First-principles data

SrBi2Te4 [R-3m], (0001) surface
functional: GGA-PBEsol
surface energy γ: 0.07 J m⁻²

GaSn$_{2}$Bi [#225]
functional: Meep, on r2SCAN+rVV10
wire-grid polarizer extinction ratio at 193 nm: 3.4 dB
transmittance of the wire-grid polariser at a wavelength of 193 nm: 28 %

Sc4TiNi5 [P4/mmm], (112) surface, no spin
functional: r²SCAN
electron work function: 3.40 eV

Y$_{2}$Sc$_{2}$Ga$_{2}$O [#139]
functional: r²SCAN
compression modulus: 87 GPa

Ta3N5 [Cmcm]
functional: r²SCAN
lattice thermal conductivity along the a axis at 300 K from the Boltzmann transport equation with r2SCAN: 16.63 W/(m·K)
phonon thermal conductivity along b at 300 K from r²SCAN Boltzmann transport calculations: 11.06 W/(m·K)
lattice thermal conductivity along the c axis at 300 K (BTE, r2SCAN): 13.71 W/(m·K)
phonon mean free path at 50% cumulative lattice thermal conductivity at 300 K (BTE, r2SCAN): 77.3 nm
average LTC at 300 K excluding isotope scattering, from r2SCAN Boltzmann transport calculations: 13.80 W/(m·K)
four-phonon (4ph) share of scattering among the phonons responsible for heat transport at 300 K from the Peierls–Boltzmann equation in r2SCAN: 5.2 %

cubic NbC
functional: r²SCAN
enthalpy of formation: -0.64 eV/atom
measured: formation enthalpy = -138 kJ/mol (298 K)

Ti$_{5}$Sn$_{2}$ [#166]
functional: r²SCAN
enthalpy of formation: -0.32 eV/atom

GaSiO$_{3}$ [#162]
functional: HSE
largest eigenvalue of the HSE06 κ$_{l}$ tensor at 300 K: 50.75 W/(m·K)

Ag$_{2}$BeSiTe$_{4}$ [#82], gap: HSE06, wavelength: 589, thickness: 500
functional: r2SCAN with independent particles and HSE06's gap, at long wavelengths
static refractive index in the independent-particle approximation: 2.924
Δn(ω→0) in the IPA: 0.029

La2SeCl2 [R-3m]
functional: anisotropic Eliashberg theory in r2SCAN
anisotropic Eliashberg T$_{c}$ (r2SCAN, with any spin-orbit correction): 0.8 K

CaCu$_{2}$Si$_{2}$ [#139]
functional: GGA-PBEsol
density ρ: 4.71 g/cm^3
decomposition energy ΔE$_{d}$ (compound minus competing phases): -49 meV per atom
DOS(E$_{F}$): 0.30 per eV per atom

Co2P [Pnma], (101) surface
functional: r²SCAN
surface energy γ: 1.85 J m⁻²

ZrSeS [P3m1]
functional: r2SCAN+rVV10
density ρ: 4.62 g/cm^3
decomposition energy ΔE$_{d}$ (compound minus competing phases): 0 meV per atom
cohesive energy (E$_{coh}$): 5.60 eV/atom

TiGeO$_{4}$ [#65], temperature: 300
functional: HSE
component of the lattice thermal conductivity tensor along c at 300 K (DFT-HSE06, BTE): 26.81 W/(m·K)

MgZnO$_{2}$ [#156]
functional: r2SCAN's bands fitted to HSE06's (with spin-orbit coupling)
HSE06+SOC band gap of the bands used: 3.51 eV

RaSc(BO$_{3}$)F$_{2}$ [#190]
functional: r²SCAN
density ρ: 5.57 g/cm^3
decomposition energy ΔE$_{d}$ (compound minus competing phases): 29 meV per atom
cohesive energy (E$_{coh}$): 6.29 eV/atom

CuGaSnS$_{4}$ [#82]
functional: r2SCANh
ε(0): 9.1

Y$_{2}$AlS [#63]
functional: r²SCAN
compression modulus: 74 GPa

Cd$_{6}$RhO$_{8}$ [#225]
functional: r²SCAN
atomic volume: 13.4 Å³/atom

Hf$_{2}$Se$_{3}$S$_{3}$ [#6]
functional: r2SCAN+D4
atomic volume: 22.7 Å³/atom

Ba$_{5}$Co$_{5}$O$_{14}$ [#164]
functional: r²SCAN
largest local moment: 2.78 μB
magnetization: 0.39 T
energy advantage of parallel spin alignment over the best alternative arrangement: 1 meV per magnetic atom

CuAl$_{2}$AsSe$_{2}$ [#119]
functional: r²SCAN
compression modulus: 73 GPa

KCuThS3 [Cmcm]
functional: HSE
computed minimum direct band gap: 3.03 eV
measured: band gap = 2.95 eV (optical measurement)

AuPS4 [P-1]
functional: r2SCAN with independent particles and HSE06's gap, where absorption reaches 1 per μm
remark: by direct transitions alone, 0.50 eV above the indirect gap
photon energy at which the absorption coefficient reaches 1 μm⁻¹: 2.29 eV

Er$_{2}$ZnGe$_{4}$ [#38]
functional: r2SCAN+rVV10
remark: 4f moments left out
magnetization M: 0.00 μB/atom

CdIn$_{4}$P$_{4}$S [#160]
functional: r²SCAN
enthalpy of formation: -0.46 eV/atom

Ca$_{3}$TeO$_{6}$ [#14]
functional: Meep, on r2SCAN with the gap of HSE06
flat-lens zone efficiency η under 365 nm illumination: 42 %

BaMg2Sn2 [P4/nmm]
functional: r²SCAN
magnetization M: 0.00 μB/atom

HfMoO$_{4}$ [#12]
functional: r²SCAN
density ρ: 8.19 g/cm^3
decomposition energy ΔE$_{d}$ (compound minus competing phases): 121 meV per atom
cohesive energy (E$_{coh}$): 6.73 eV/atom

MgGa [#88]
functional: r2SCAN, with independent particles
extinction coefficient κ of the film at a wavelength of 365 nm: 4.13
index of refraction of the film at 365 nm: 1.23

Nb3Mo [Fm-3m]
functional: GGA-PBEsol
electrical resistivity of a square nanowire 8 nm wide at 300 K: 16.4 μΩ·cm

BaTiN2 [P4/nmm]
functional: r²SCAN
enthalpy of formation: -1.52 eV/atom